DFT results

At the N12 level, Ag5 Mg4 Sr1 in P4/mmm, tetragonal (remark: doubtful) shows a near-Fermi-level density of states (DOS, window half-width ≈ 0.2 eV) of 0.420 states/eV per atom.
According to HSE06 hybrid DFT, As1 B2 Ga2 N3 in R3m, rhombohedral has a calculated minimum direct energy gap of 0.570 eV.
At the LDA+U level, F6 Fe1 Rb1 in R-3m, rhombohedral (moments aligned in the same direction) shows a net spin moment of 0.38 μB/atom.
According to DFT (PBEsol), double perovskite Ba2FeMoO6 in Fm-3m (-0.8% biaxial strain in the (110) plane) has a net spin moment of 0.40 μB/atom. Experiment gives Ba2FeMoO6 (Fm-3m) a net moment of 0.39 μB/atom (give or take 0.1, with Fe on 1.5% of the Mo sites, at 5 K, by SQUID magnetometry, on a polycrystal).
At the GFN1-xTB (tight binding) level, ordered Ga0.8Al0.2P in R3m, rhombohedral (biaxial ε∥ = +2.4%, (0001) plane) shows a strain energy Es of 11.43 meV per atom and an average in-plane normal stress (+ tensile, − compressive) of 3.291 GPa.
According to MACE-MPA-0 (machine-learned potential), Bi2 Na1 in Fd-3m, cubic has a compression modulus of 31 GPa.
At the DFT (PBEsol) level, Fe1 Pd7 in Fm-3m, cubic (biaxial ε∥ = +1.5%, (110) plane) shows a mean atomic volume of 14.5 Å3/atom.
According to TPSSh, ordered GeS0.25Te0.75 in R3m, rhombohedral (biaxial ε∥ = +0.5%, (0001) plane) has a calculated energy band gap of 0.64 eV.
According to MACE-MPA-0 (machine-learned potential), In7 Pt3 in Im-3m, cubic has an E_f of -0.42 eV/atom.
At the WC level, Al3 O1 in P6322, hexagonal shows a near-Fermi-level density of states (DOS, window half-width ≈ 0.2 eV) of 0.292 states/eV per atom.
According to DFT (PBEsol), Cs1 Mg2 Rb3 Sn2 in Pm, monoclinic has an avg. NN distance at the Mg site (2 neighbors) of 2.790 angstrom.
At the BEEF-vdW level, ordered Au2Te0.5Se2.5 in I4/m, tetragonal shows a mean atomic volume of 22.6 Å3/atom.
At the DFT-LDA level, Mg1 Pb2 S6 Zn3 in Pm, monoclinic (remark: doubtful: it includes the strain energy of another functional's geometry) shows an E_f of -0.81 eV/atom.
At the PET-MAD-S 1.6+D3(BJ) (machine-learned potential) level, Cd1 Mg2 Te4 Zn1 in I-42m, tetragonal (biaxial ε∥ = -1%, (001) plane) shows a mean atomic volume of 31.8 Å3/atom.
At the SevenNet-0 (machine-learned potential) level, HgZnO2 in R-3m (-1.6% biaxial strain in the (10-10) plane) (remark: doubtful: a label or description may not fit the structure that was computed) shows a strain energy Es of 5.459 meV per atom and an average in-plane normal stress (+ tensile, − compressive) of -2.918 GPa.
According to HSE06 hybrid DFT, Al6 Ca1 Mn1 in P4/mmm, tetragonal has a calculated energy band gap of 0.00 eV.
According to DSH, Ag1 Hg1 I1 S1 in Pmma, orthorhombic (biaxial ε∥ = +1.6%, (001) plane) has a calculated energy band gap of 2.77 eV.
At the HSE06 hybrid DFT level, cesium tetrafluoroantimonate(III) in C2, monoclinic shows a mean atomic volume of 22.8 Å3/atom. In experiments on CsSbF4 (Pbam), the volume is 20.03 Å³/atom (diffraction).
At the PET-MAD-S 1.6 (machine-learned potential) level, Ba2 Pb1 Te3 in P-3m1, trigonal (biaxial ε∥ = -2%, (0001) plane) shows a strain energy Es of 4.912 meV per atom and an average in-plane normal stress (+ tensile, − compressive) of -0.975 GPa.
At the PET-MAD-S 1.6 (machine-learned potential) level, B3 V1 in R-3m, rhombohedral (remark: without LO-TO splitting) shows a highest phonon wavenumber at q = 0 (without LO–TO splitting) of 975 cm-1.
According to MACE-MPA-0 (machine-learned potential), In1 Mg5 Pd1 in P4/mmm, tetragonal has a minimum optical phonon frequency ω_min at the Γ point (imaginary modes negative) of 83.08 cm-1.
At the DFT-LDA level, Ag1 Cd1 Ni2 Sc4 in R-3m, rhombohedral (at the lattice parameters of Sc4AgNi2Zn) shows a near-Fermi-level density of states (DOS, window half-width ≈ 0.2 eV) of 0.743 states/eV per atom.
According to PBEsol+DMFT, As2 Cd1 Co1 Mg1 O8 in P1, triclinic ((001)-plane biaxial strain: +1.6%, cell clamped out of plane) has a maximum long-time d-shell magnetic moment in the paramagnetic phase of 2.896 Bohr magnetons and a largest instantaneous d-electron local moment of 2.917 Bohr magnetons.
According to DFT-LDA, OsTlI6 in R-3m has a net spin moment of 0.00 μB/atom.
According to DFT-LDA, Al5 Au1 Mo1 W1 in Pmm2, orthorhombic has a mean atomic volume of 14.7 Å3/atom.
At the r²SCAN+D3(BJ) level, S1 Se7 Sn3 Ta1 in P3m1, trigonal ((0001)-plane biaxial strain: +1%, cell clamped out of plane) shows a calculated energy band gap of 0.00 eV.
At the r2SCAN meta-GGA level, CoAuAl in F-43m (remark: not the ground state) shows a near-Fermi-level density of states (DOS, window half-width ≈ 0.2 eV) of 0.822 states/eV per atom, an average band velocity magnitude at EF of 4.086 10⁵ m/s, a spin polarization near EF of -55.66 % and a largest local magnetic moment (spin contribution) of 2.002 Bohr magnetons.
According to HSE06 hybrid DFT, K4 O4 Ru1 in C2/m, monoclinic has a calculated energy band gap of 1.96 eV.
At the HSE06 hybrid DFT level, VIrCoGe in P4mm shows a mean atomic volume of 13.0 Å3/atom.
At the r2SCAN meta-GGA level, Fe3 Ge2 in R-3m, rhombohedral (moments aligned in the same direction) (remark: doubtful) shows a mean atomic volume of 13.8 Å3/atom.
At the HSE12s level, W2MoS4Te2 in Cm (+2% uniaxial strain along [010]) shows a calculated energy band gap of 1.12 eV.
At the PET-OMAD-S (machine-learned potential) level, HfZrTaNbSn2 in Ama2 shows an E_f of -0.39 eV/atom.